Calculated properties

1. TlGaSeTe (space group Fmmm): DFT-PBE volume 30.1 Å³/atom
2. BaCaTi2O6 (space group P4mm), -2% biaxial strain in the (001) plane: DFT-PBE volume 13.6 Å³/atom
3. RbCdBr3 (space group P63mc): DFT-PBEsol volume 32.7 Å³/atom
4. scheelite-type KO$_4$I: MACE-MPA-0 (machine-learned potential) volume 19.0 Å³/atom; vs experiment: volume 17.49 Å³/atom (diffraction)
5. InAlP$_2$ (space group P$\bar{4}$m2), -3% uniaxial strain along [001]: MACE-MPA-0 (machine-learned potential) volume 23.3 Å³/atom
6. HfGeTa$_2$O$_8$ (space group Pmm2): rVV10 volume 11.9 Å³/atom
7. BaPb$_3$ (space group R$\bar{3}$m), -2.25% biaxial strain in the (0001) plane: PET-OMAD-S (machine-learned potential) volume 31.7 Å³/atom
8. Cu7Al (space group R-3m), -1.6% biaxial strain in the (11-20) plane: GFN1-xTB (tight binding) volume 14.7 Å³/atom
9. Hf$_2$RuNi (space group P4/mmm): PET-OMat-S (machine-learned potential) volume 16.6 Å³/atom
10. Ga$_2$AlPAs$_2$ (space group P3m1), +0.75% biaxial strain in the (11-20) plane: DFT (LDA) volume 21.7 Å³/atom
11. Pt4Pd (space group C2/m), -1% biaxial strain in the (001) plane: DFT-PBEsol volume 14.8 Å³/atom
12. boron nitride (space group Fmm2): rVV10 volume 9.1 Å³/atom; vs experiment: BN (F-43m): volume 5.91 Å³/atom (diffraction)
13. B20 iron monosilicide: SevenNet-0 (machine-learned potential) volume 11.0 Å³/atom
14. HfTaNb$_2$N$_4$ (space group Pmm2), -1% biaxial strain in the (001) plane: PET-OMat-S (machine-learned potential) volume 10.9 Å³/atom
15. PdNi (space group C2/m): DFT-PBEsol volume 12.6 Å³/atom
16. Sn$_4$SSe$_2$Te (space group C2/m): PET-OMAD-S (machine-learned potential) volume 26.7 Å³/atom
17. Sc$_2$GaAlO$_6$ (space group Cm), +3.6% biaxial strain in the (100) plane: PET-OMat-S (machine-learned potential) volume 11.8 Å³/atom
18. rutile-type calcium bromide, +2% uniaxial strain along [110]: DFT-PBEsol volume 33.2 Å³/atom; vs experiment: unstrained CaBr2 (Pnnm): volume 32.74 Å³/atom (diffraction)
19. Bi3SbSTe5 (space group P1): r2SCAN+D3(BJ) volume 33.1 Å³/atom
20. TiSi$_3$C$_4$ (space group P3m1): PET-OMAD-S (machine-learned potential) volume 11.0 Å³/atom
21. MgSn$_7$O$_8$ (space group I4mm): PBE+D3(BJ) volume 17.4 Å³/atom
22. copper iron selenide (space group P$\bar{4}$2m), -3% biaxial strain in the (001) plane: SevenNet-0 (machine-learned potential) volume 20.1 Å³/atom; vs experiment: unstrained CuFeSe2 (P-42c): volume 21.12 Å³/atom (diffraction)
23. CsNaNb2O6 (space group P4/mmm): DFT (r2SCAN) volume 13.1 Å³/atom
24. Pb$_2$SiGe$_3$ (space group P3m1): DFT-PBE volume 29.2 Å³/atom
25. RuCo$_2$Ni$_2$Si$_{10}$ (space group I4mm), -1.5% biaxial strain in the (001) plane: DFT-PBEsol volume 13.0 Å³/atom
26. Li$_4$AsCl (space group R$\bar{3}$m): DFT-PBEsol volume 18.9 Å³/atom
27. TaNbW$_2$C$_2$N$_2$ (space group Pmm2), +4.5% biaxial strain in the (001) plane: DFT (r2SCAN) volume 11.4 Å³/atom
28. YNbO4 (space group P21/c), -2.4% uniaxial strain along [001]: PET-OMAD-S (machine-learned potential) volume 12.9 Å³/atom; vs experiment: unstrained YNbO4 (C2/c): volume 12.36 Å³/atom (diffraction)
29. TaNbSb$_2$ (space group P1), P1 order with 56% unlike pairs: PET-OMAD-S (machine-learned potential) volume 20.7 Å³/atom
30. TaNbCN (space group P3m1), -2.4% uniaxial strain along [0001]: DFT-PBEsol volume 10.8 Å³/atom
31. ScGaBi$_2$O$_6$ (space group R3): CHGNet 0.3.0 (machine-learned potential) volume 13.2 Å³/atom
32. FeCo4Ni (space group P3m1), +1% biaxial strain in the (0001) plane: DFT-PBEsol volume 10.7 Å³/atom